Calculated properties

Crystal  Symmetry  System  Method  Remark  Result  experiment
Ca3Ni8Ag  R-3m  -  DFT (r2SCAN)  -  energy of formation -0.10 eV per atom  -
sodium-doped SnO with a dopant concentration of 10^19.8 cm⁻³, grown at 400 °C with anion share 1 and a hydrogen partial pressure of 10^−3 bar  -  -  VASP (PBEsol)  hydrogen from H2 or its compound with the anion, whichever gives it the lower chemical potential  log10 of the holes per cm³ 19.87; acceptor level 0.0606 eV; supersaturation 0.239 eV  -
LiAl(CO3)2  R-3  -  hybrid DFT (HSE06)  -  volume 8.8 Å³ per atom  -
Li3VO4  Pmn21  -  hybrid DFT (HSE06)  -  calculated band gap 5.74 eV  optical gap 3.87 eV (single crystal, UV-visible transmission edge)
LaN  Cmcm  -  DFT (r2SCAN)  -  energy of formation -1.38 eV per atom  LaN (Fm-3m): formation enthalpy -72 kcal/mol (298 K)
LaRhSi  P4/nmm  -  r2SCAN+rVV10  -  net moment 0.05 μB per atom  -
ZrPdBi  F-43m  -  r2SCAN+rVV10  -  density 9.92 g/cm³; cohesive energy 4.81 eV/atom; states at Fermi level 0.692 per eV per atom  -
GeSi alloy (Si fraction: 50%, dopant: Ga, doping level: 10^19.5/cm³, growth temperature: 850 °C)  -  -  VASP (PBEsol)  in holes, at the solubility limit  log10 of the doping limit per cm³ 20.63  -
Li2ZnS2  R3m  -  DFT (r2SCAN)  -  calculated least direct gap 3.02 eV  -
Rb2BaW2O8  C2/c  -  DFT (r2SCAN)  -  density 5.56 g/cm³; energy above competing phases -6 meV/atom; cohesive energy 5.85 eV/atom  -
Cd2ZnCl6  P-31m  -  hybrid DFT (HSE06)  -  calculated least direct gap 3.62 eV  -
NaTl2PO4  P21/m  -  DFT (r2SCAN)  -  hole self-trapping energy 0.61 eV; depth of the self-trapped hole's level 1.91 eV  -
Ca(N3)2  Fddd  -  DFT (r2SCAN)  -  volume 13.2 Å³ per atom  -
GaAs containing 10^19.83 Be atoms/cm³, grown at 875 °C and anion richness 0.6 (0 = anion-poor, 1 = anion-rich)  -  -  HSE (33% exact exchange) with PBEsol spin-orbit shift  -  acceptor level 0.0205 eV  -
H3CO–Si(CH2)–O–Si(O)(O)–F dimer under +2% strain  -  -  r2SCAN ΔSCF with a full core hole  -  O 1s shift 0.02 eV; Si 2p shift of the right atom 3.86 eV  -
cubic BaSnO3  -  -  r2SCAN+rVV10  -  density 7.23 g/cm³; energy above competing phases -41 meV/atom; cohesive energy 5.41 eV/atom  density 7.24 g/cm³ (cubic, 298 K)
K2NiF4-type Cs2CdCl4  I4/mmm  gap: HSE06  the Bethe-Salpeter equation (on r2SCAN's bands)  -  binding energy of the lowest singlet exciton by the Bethe-Salpeter equation 0.928 eV; height of the first bright exciton above the lowest singlet 0.000 meV; total oscillator strength of the first bright exciton 1.59 per nm³; best-polarised oscillator strength of the first bright exciton 2.4 per nm³; height of the lowest singlet exciton above the lowest triplet 135.9 meV  -
PrIr3B2  P6/mmm  -  DFT (r2SCAN)  4f moments left out  net moment 0.00 μB per atom  -
CaZrV2O8  I-4m2  -  DFT (r2SCAN)  -  energy of formation -3.06 eV per atom  -
Rh3TiTe6  C2/m  -  r2SCAN+rVV10  the magnetic order is undecided  net moment 0.14 μB per atom  -
Ti5SbTe2  I4/mcm  -  DFT (r2SCAN)  -  energy of formation -0.48 eV per atom  -
hexagonal La2O3  -  -  DFT (r2SCAN)  -  density 6.59 g/cm³; energy above competing phases -448 meV/atom; cohesive energy 6.96 eV/atom  density 6.51 g/cm³ (approximate), cohesive energy 7.04 eV per atom
Sr3PO4N  Fmm2  -  an estimate of Eu²⁺'s light (r2SCAN+U ΔSCF and a learned potential's force constants)  -  estimated Stokes shift of Eu²⁺ 0.31 eV; estimated width of Eu²⁺'s emission band at 300 K 229 meV  -
FeSbS  P21/c  -  hybrid DFT (HSE06)  -  calculated band gap 1.35 eV  -
AcIr2  Fd-3m  -  DFT (PBE)  -  density 16.65 g/cm³; energy above competing phases -90 meV/atom; cohesive energy 6.66 eV/atom; states at Fermi level 0.37 per eV per atom  -
NaSbAsF7  P1  -  GW (G0W0 from r2SCAN)  -  calculated band gap 7.88 eV  -
Si: silicon with 2 N, 1 Si and 1 H added, in charge state +1, structure 419e4c  -  -  Ours   (PBEsol)  -  energy from the start -1.29 eV  -
ScOI  C2/m  (100) surface  DD-RSH-CAM, with the vacuum from r2SCAN+rVV10  -  ionisation energy by DD-RSH-CAM 6.59 eV; electron affinity by DD-RSH-CAM 2.65 eV  -
orthorhombic GeS  Pnma  -  HSE06+D3  -  volume 21.2 Å³ per atom  volume 20.48 Å³/atom (diffraction)
SrTaSbO6  P312  -  hybrid DFT (HSE06)  -  calculated band gap 4.72 eV  -
LaNi2Sn2  P4/nmm  (112) surface  DFT (r2SCAN)  on (112), nearest to Ni  energy of CH4's fragments side by side in r2SCAN -0.23 eV  -
LuYHg2  Fm-3m  -  DFT (r2SCAN)  -  energy of formation -0.55 eV per atom  -